Computed values

Within r2SCAN, Ca3SiO (No. 74) (ε = +2% along [100], all other strain components zero) is found to have a computed energy gap of 0.29 eV. In experiments on unstrained Ca3SiO (Imma), the band gap is 0.87 eV (powder, diffuse reflectance). Within r2SCAN+D3(BJ), W2VSe4Te2 (P3m1) (-3% biaxial strain in the (0001) plane, other dimensions held) is found to have a near-Fermi-level density of states (DOS, window half-width ≈ 0.2 eV) of 0.170 states/eV per atom, a spin polarization near EF of -90.64 % and a largest on-site spin moment of 1.001 μB. Within HSE06, SnSe (No. 87) (+0.8% (001) biaxial strain) is found to have a computed energy gap of 1.74 eV. Experiment gives unstrained SnSe (orthorhombic distorted rock salt) a band gap of 0.9 eV (300 K, indirect). Nb2Cr3Fe (No. 166) was studied in PBEsol, where its near-Fermi-level density of states (DOS, window half-width ≈ 0.2 eV) equals 1.427 states/eV per atom, its spin polarization near EF equals 13.43 % and its largest on-site spin moment equals 0.917 μB. Within PBEsol, CuPt-type InGaAs2 is found to have a R at 589 nm of 41.13 %, a n(589 nm) of 3.809, an optical extinction coefficient at a wavelength of 589 nm of 1.660, a n(193 nm) of 0.995 and an optical extinction coefficient at a wavelength of 193 nm of 2.399. LaLuAl2O6 (No. 123) (at a pressure of 6 GPa) was studied in TPSS, where its hole eff. mass (directional harmonic avg.) equals 0.850 m₀. Within r2SCAN, Ti2Zr2CN3 (No. 166) is found to have a near-Fermi-level density of states (DOS, window half-width ≈ 0.2 eV) of 0.335 states/eV per atom. Ta8Pt (No. 139) was studied in r2SCAN+D3(BJ)-ATM, where its heat of formation equals -0.21 eV atom⁻¹. Within PBEsol+DMFT, RuCo3Ni4Ge4 (No. 156) is found to have a largest paramagnetic-state d-shell local moment at long times of 0.334 μB, a largest instantaneous d-shell magnetic moment of 1.441 μB and a quasiparticle mass enhancement of 1.552. LaAu2SbAs (No. 129) was studied in PBEsol, where its near-Fermi-level density of states (DOS, window half-width ≈ 0.2 eV) equals 0.322 states/eV per atom. Sc2InB2N5 (R3m) (at 1.5 GPa) was studied in r2SCAN, where its V/N equals 11.6 Å3/atom. Zn3CdGe4As6Sb2 (No. 1) was studied in r2SCAN, where its V/N equals 24.7 Å3/atom. Au3Ni5 (I-4m2) (spins ferromagnetic) was studied in r2SCAN+rVV10, where its near-Fermi-level density of states (DOS, window half-width ≈ 0.4 eV) equals 1.118 states/eV per atom, its spin polarization near EF equals -70.82 % and its largest on-site spin moment equals 0.704 μB. RbYIn2Br6 (No. 146) was studied in vdW-DF-cx, where its hole eff. mass (directional harmonic avg.) equals 1.401 m₀. Within LDA, Fe3SnSe2 (No. 194) is found to have an orbital magnetic moment μL of the most magnetic species of 0.062 μB and a Poisson's ratio (Hill) of 0.319. Within GFN1-xTB (tight binding), Be4ZnTe5 (No. 119) (remark: without LO-TO splitting) is found to have a top zone-centre optical mode of 633 1/cm. Within r2SCAN, Zr4AsP3 (No. 221) is found to have a V/N of 19.0 Å3/atom. CaGeTe2 (No. 227) was studied in PBEsol, where its heat of formation equals -0.80 eV atom⁻¹. C7H11NO5 (No. 2) was studied in r2SCAN+D3(BJ) (remark: doubtful), where its hole eff. mass (directional harmonic avg.) equals 6.243 m₀. C4HN5 (No. 14) (+1% [100] uniaxial strain) was studied in GW (G0W0@PBEsol), where its computed energy gap equals 6.63 eV. MgSiCl6 (No. 148) was studied in PET-MAD-S 1.6 (machine-learned potential), where its c44 equals 30.20 GPa, its Poisson's ratio (Hill) equals 0.202, its polycrystalline longitudinal sound velocity equals 5.241 km s⁻¹, its vt (polycrystal) equals 3.202 km s⁻¹ and its Debye temperature derived from elastic moduli equals 381.1 K. Within PBEsol, Cu2CdSnS3Se (No. 9) is found to have a V/N of 21.6 Å3/atom. Within PBEsol+DMFT, Ba2CuO2ClBr (No. 107) (same cell size and shape as Sr2CuO2ClBr) is found to have a largest paramagnetic-state d-shell local moment at long times of 0.789 μB and a largest instantaneous d-shell magnetic moment of 0.914 μB. Ti3HfSSe7 (No. 8) (same cell size and shape as Sn3HfSSe7) was studied in HISS (remark: doubtful: the cells may differ in a second way, such as a distortion that only some of them made, so their differences needn't come from the stated change), where its computed direct band gap equals 1.279 eV. Within PBEsol, MnB4 (No. 71) (+2.4% (100) biaxial strain) is found to have a V/N of 7.5 Å3/atom. Measurements on unstrained MnB4 (C2/m) find a volume of 7.33 Å³/atom (diffraction). NbMoCo (P3m1) was studied in PBEsol, where its magnetic moment equals 0.16 μB/atom. Within PBEsol, B7N4P3 (No. 119) is found to have a heat of formation of -0.56 eV atom⁻¹. Within PBEsol+DMFT, Co3Pt2 (P-3m1) is found to have a largest paramagnetic-state d-shell local moment at long times of 1.181 μB, a largest instantaneous d-shell magnetic moment of 1.759 μB and a quasiparticle mass enhancement of 2.379. Within r2SCAN, GeSnSTe (R3m) (+5.4% shear strain between [11-20] and [0001]) is found to have a computed direct band gap of 0.414 eV. In3PAs2 (No. 119) was studied in PBEsol, where its heat of formation equals -0.19 eV atom⁻¹. V2PdAg (No. 123) was studied in PBEsol, where its lowest optical phonon frequency at Γ (imaginary shown as negative) equals 82.96 1/cm. Mn3CoNi4 (P4/mmm) (-3% biaxial strain in the (001) plane) was studied in MEAM (force field), where its V/N equals 11.2 Å3/atom.